First-principles data

Pb6S3Se2Te (space group C2/m)
functional: GGA-PBE
calculated band gap Eg: 0.34 eV

baddeleyite (zirconia), (010) surface, 5.2 Å thick layer
functional: HSE06@PBE
calculated band gap Eg: 3.69 eV
experiment: bulk ZrO2 (P21/c): band gap = 5.5 eV

zinc-blende gallium antimonide (110), 13.2 Å thick layer
functional: revPBE
calculated band gap Eg: 0.45 eV
experiment: bulk GaSb (cubic, F-43m): band gap = 0.72 eV (300 K)

GaIn2Sb3 (100) (space group #119), 6.9 Å thick layer
functional: GGA-PBE
calculated band gap Eg: 0.22 eV